Simulation summary

Al4Ru2Ti3Sc3 (space group No. 139) by HISS -> calculated band-gap energy 0.0 eV
B20 nickel monosilicide by SCAN+rVV10 -> calculated band-gap energy 0.0 eV; vs expt.: NiSi (Pnma): band gap 0 eV (a metal, no gap)
V2HfSrO8 (space group No. 12), +1.5% [001] uniaxial strain, lateral dimensions fixed by DFT-HSE06 -> calculated band-gap energy 4.6 eV
GaCd2LiTe4 (space group No. 121), pressurized to 1.5 GPa by DD-RSH-CAM -> calculated band-gap energy 2.5 eV
BaSr2CaSe4 (space group P2/m) by r2SCAN0 -> calculated band-gap energy 3.9 eV
CaAuRuSi2 (space group I-4m2) by HISS -> calculated band-gap energy 0.0 eV
CuAg2PS4 (space group No. 82) by DFT-HSE06 -> calculated band-gap energy 2.4 eV
MgK2GeO4 (space group No. 82) by DSH -> calculated band-gap energy 7.8 eV
cubic cesium cadmium chloride, (001) plane strained biaxially by +1.5% by BLYP -> calculated band-gap energy 1.4 eV; vs expt.: unstrained CsCdCl3 (P63/mmc): optical gap 4.75 eV (optical absorption)
Ga2BaGe2 (space group No. 139) by DFT-HSE06 -> calculated band-gap energy 0.0 eV
Ga4Sn2TeS (space group I-4) by DFT-r2SCAN -> calculated band-gap energy 0.3 eV
TiWNiAl (space group F-43m) by DFT-r2SCAN -> calculated band-gap energy 0.0 eV
Ni2LaAs2 (space group No. 69) by HISS+SOC -> calculated band-gap energy 0.0 eV
Tl2MgSeSTe2 (space group No. 1) by DFT-r2SCAN -> calculated band-gap energy 0.7 eV
strontium hexafluorotitanate (space group No. 148) by B3LYP -> calculated band-gap energy 7.3 eV
Cd3Se2Te (space group No. 156), (0001) plane strained biaxially by +1.5% by DFT-PBEsol (remark: doubtful: the gap is so narrow that the bands may be crossed or inverted) -> calculated band-gap energy 0.1 eV
ZnCo4Sc (space group No. 216), +4.5% [111] uniaxial strain, lateral dimensions fixed by DFT-HSE06 -> calculated band-gap energy 0.0 eV
IGZO (space group No. 160), (10-10) plane strained biaxially by +0.5% by DFT-HSE06 -> calculated band-gap energy 2.9 eV; vs expt.: unstrained InGaZnO4 (R-3m): band gap 3.5 eV (single crystal)
Cd3Zn2SeTe4 (space group R3m) by DFT-r2SCAN -> calculated band-gap energy 1.0 eV
Cd4SbAsBr2 (space group I-4) by DFT-HSE06 -> calculated band-gap energy 1.2 eV
Al2Ga3N5 (space group No. 119) by r2SCANh -> calculated band-gap energy 3.7 eV; vs expt.: Al0.4Ga0.6N (alloy, wurtzite, P63mc): band gap 4.22 eV (film, 295 K, optical transmission)
Zn4PbSe3Te2 (space group No. 160), lattice fixed to that of CdZn4Se3Te2 by DFT-HSE06 -> calculated band-gap energy 1.3 eV
Ga2PSb (space group P-4m2) by DFT-HSE06 -> calculated band-gap energy 0.9 eV
Cs2TaSI5 (space group I4mm) by RS-DDH -> calculated band-gap energy 2.7 eV
Sr3AsBr3 (space group No. 221), lattice fixed to that of Sr3SbBr3 by HISS -> calculated band-gap energy 2.6 eV
YCa2S3 (space group No. 164), +1.5% uniaxial deformation along [0001] by r2SCAN+D3(BJ) -> calculated band-gap energy 0.0 eV
ZnAgRbS2 (space group No. 15) by DD-r2SCANH+SOC -> calculated band-gap energy 2.8 eV; vs expt.: ZnAgRbS2 (alloy, I4/mmm): band gap 2.05 eV (UV-vis diffuse reflectance)
GaGeO3 (space group No. 162) by DFT (LDA) -> calculated band-gap energy 2.4 eV
AuRbCs3I2Cl (space group No. 6) by DFT-HSE06 -> calculated band-gap energy 3.9 eV
CaGaInS4 (space group P4/nbm) by M06-2X -> calculated band-gap energy 6.0 eV
Ti3W2C5 (space group No. 187) by DFT-r2SCAN -> calculated band-gap energy 0.0 eV
CuZr3Mg2 (space group No. 123) by DFT-HSE06 -> calculated band-gap energy 0.0 eV